Calculated properties

formula & symmetry & functional & heat of formation [eV atom⁻¹] & experiment \\
\hline
211 MAX phase AlCTa2 & - & B3LYP & -0.6 & - \\
In2S5Zn2 & R3m & vdW-DF3-opt2 & -0.6 & - \\
L21 GeRu2Ti & - & GGA-PBEsol & -0.7 & - \\
fluorite-type strontium chloride & - & HSE & -2.7 & formation enthalpy = -828.9 kJ/mol (cubic, 298 K) \\
Cu3Au-type Au3Pd & - & RPBE & -0.1 & Au3Pd (alloy, Fm-3m): formation enthalpy = -32 kJ/mol (298 K, direct reaction calorimetry) \\
BrInSb2Se4 & C2/m & optB88-vdW & -0.4 & - \\
ilmenite-type cobalt(II) titanate & - & PET-OMATPES (a learned potential that was trained on r2SCAN), at its own relaxed structure and not DFT's & -2.4 & formation enthalpy = -1207.5 kJ/mol (trigonal, 298 K) \\
rhodium silicide (RhSi) & P2_1/c & r2SCAN+rVV10 & -0.8 & RhSi (P213): formation enthalpy = -122.17 kJ/mol \\
Bi2CdS4 & C2/m & r²SCAN & -0.5 & - \\
NiSbTi & F-43m & GGA-PBEsol & -0.5 & - \\
CeSn3 & Pm-3m & rVV10 & -0.5 & formation enthalpy = -234.4 kJ/mol (powder, direct calorimetry) \\
delafossite palladium cobaltate & - & LAK & -1.2 & - \\
vacancy-ordered double perovskite rubidium hexabromotellurate & - & MS2 & -1.1 & - \\
strontium hafnate (SrHfO3) & Pnma & RPBE & -3.1 & formation enthalpy = -1784 kJ/mol, or -3.697 eV/atom (298 K, Kubaschewski's thermochemical tables) \\
B4Cr3 & Immm & r²SCAN & -0.4 & formation enthalpy = -281.2 kJ/mol (orthorhombic, 298 K) \\
α-anhydrous borax & P-1 & r²SCAN & -2.5 & formation enthalpy = -777.7 kcal/mol (298 K, crystalline) \\
C14 LaOs2 & - & MS2 & 0.0 & - \\
C14 Mn2Ta & - & rev-vdW-DF2 & -0.3 & formation enthalpy = -43.51 kJ/mol (C14 Laves, MgZn2-type, high-temperature direct synthesis calorimetry) \\
cadmium tin phosphide chalcopyrite & - & B3LYP & -0.2 & formation enthalpy = -89.8 kJ/mol \\
InPd & Pm-3m & vdW-DF3-opt2 & -0.5 & formation enthalpy = -122.8 kJ/mol, or -0.6364 eV/atom (powder, 320 K, liquid-tin solution calorimetry) \\
PrPt & Pnma & HSE06+D3 & -1.2 & PrPt (Cmcm): formation enthalpy = -206.9 kJ/mol, or -1.072 eV/atom (298 K, high temperature calorimetry) \\
NaInTe2 & I4/mcm & revPBE+D3 & -0.6 & - \\
full-Heusler AlMn2V & - & GGA-PBE & -0.3 & - \\
tetragonal palladium sulfide & - & r2SCAN+D4 & -0.5 & formation enthalpy = -77 kJ/mol, or -0.399 eV/atom (tetragonal) \\